At the r²SCAN+U level, Cs2NaFeF6 [#225] (temperature: 300 K) shows a cutoff frequency for 50% of the phonon heat transport in 100 nm grains of 46 cm-1 and a cutoff frequency for 90% of the phonon heat transport in 100 nm grains of 136 cm-1.

At the DFT-r2SCAN level, Na5TaO5 [C2/c] shows a Froehlich coupling parameter of the electron polaron of 2.46, an electron polaron binding energy Ep of 154 meV, a polaron effective mass m*p (electron) of 0.87 mₑ, a Frohlich coupling strength for holes of 9.71 and a mean LO phonon frequency ωLO of 61 meV.

According to r²SCAN+SOC, electrons in NiP [Pbca] (remark: The undoped crystal's own electrons and holes change the coefficient by 10 μV/K or more up to 10²¹ per cm³ at 300 K, up to 10²¹ at 600 K and up to 10²¹ at 900 K, and the second set's often at heavier doping and lower temperature too. Those values hang on the overlap, and on giving electrons and holes the same relaxation time. r2SCAN can close a real gap. HSE06 gives these bands no gap) has a Seebeck coefficient S at T = 600 K and doping concentration 1e+18 cm⁻³ of -9 μV K⁻¹, a Seebeck coefficient S at T = 600 K and doping concentration 1e+19 cm⁻³ of -9 μV K⁻¹, a Seebeck coefficient S at T = 600 K and doping concentration 1e+20 cm⁻³ of -9 μV K⁻¹ and a Seebeck coefficient S at T = 600 K and doping concentration 1e+21 cm⁻³ of -15 μV K⁻¹.

According to HSE06+SOC, CB electrons in Sr3WN4 [#31] has a Seebeck coefficient S at T = 900 K and doping concentration 1e+18 cm⁻³ of -643 μV K⁻¹, a Seebeck coefficient S at T = 900 K and doping concentration 1e+19 cm⁻³ of -445 μV K⁻¹, a Seebeck coefficient S at T = 900 K and doping concentration 1e+20 cm⁻³ of -251 μV K⁻¹ and a Seebeck coefficient S at T = 900 K and doping concentration 1e+21 cm⁻³ of -94 μV K⁻¹.

According to HSE06+SOC, Ba8Bi4OF2 [#139] has a S_undoped(300 K) of 339 μV K⁻¹, a S_undoped(600 K) of 158 μV K⁻¹ and a S_undoped(900 K) of 87 μV K⁻¹.

At the DFT-r2SCAN level, stillwellite-type LaGeBO5 [#144] (temperature: 600 K) shows a median free path ℓ of the phonons that carry heat of 11 nm, a median phonon group velocity (heat-carrying modes) of 3.2 km/s and a median τph (heat carriers) of 3.4 ps.

At the DFT-r2SCAN level, Ba2Ca(BO3)2 [#166] shows a cv at 298 K of 0.444 J/(g K).

At the DFT-r2SCAN level, Li2O2 [#62] (remark: without LO-TO splitting) shows a highest optical phonon frequency at Γ of 873 cm-1. Experimentally, Li2O2 (P63/mmc) has a highest zone-centre phonon of 788 cm⁻¹ (powder, Raman).

According to DFT-r2SCAN, Sr2Zn2O2TeSe [#156] (temperature: 300 K) has a phonon frequency below which 50% of the heat is carried of 55 cm-1 and a phonon frequency below which 90% of the heat is carried of 134 cm-1.

At the DFT-r2SCAN level, Sn5O2(PO4)2 [#2] shows a frequency of the highest polar LO mode of 1107 cm-1.

At the DFT-r2SCAN level, Ba3P3N7 [#13] (temperature: 300 K) shows a 3rd-order/2nd-order force ratio in percent for thermal displacements with classical statistics of 13, a four-phonon share of heat-carrying phonon scattering in per cent of 4 and a percentage contribution of tunneling to thermal conductivity of 3.

According to r²SCAN+rVV10, BiAl2Te4 [#126] has an rms thermal displacement of Bi atoms parallel to c at 298 K of 0.124 angstrom, an rms displacement of Bi perpendicular to c at 298 K of 0.130 angstrom, an rms thermal displacement of Al atoms parallel to c at 298 K of 0.100 angstrom, an rms displacement of Al perpendicular to c at 298 K of 0.127 angstrom, an rms thermal displacement of Te atoms parallel to c at 298 K of 0.113 angstrom and an rms displacement of Te perpendicular to c at 298 K of 0.121 angstrom.

According to DFT-r2SCAN, tetragonal LaVO4 [#141] (temperature: 600 K) has a κ_lat (a axis) of 3.6 W/m·K, a lattice thermal conductivity along the b axis of 3.6 W/m·K and a κ_lat (c axis) of 5.0 W/m·K.

At the r²SCAN and HSE06 level, Ca2LaRuO6 [#7] shows a frequency of the highest polar LO mode of 710 cm-1.

According to r²SCAN+rVV10, Ba3UVS6 [R-3c] (at 600 K) has a κ_lat (a axis) of 0.90 W/m·K, a lattice thermal conductivity along the b axis of 0.90 W/m·K and a κ_lat (c axis) of 1.2 W/m·K.

At the r²SCAN+U and HSE06 level, NiRhF6 [#148] shows a high-frequency dielectric constant of 3.16, an ε0 − ε∞ of 2.05, a refr. index of 1.78, a refractive index anisotropy (Δn) of 0.041, a normal-incidence reflectance below the band gap of 0.079 and an electronic polarizability of 9.51 Å³ per formula unit.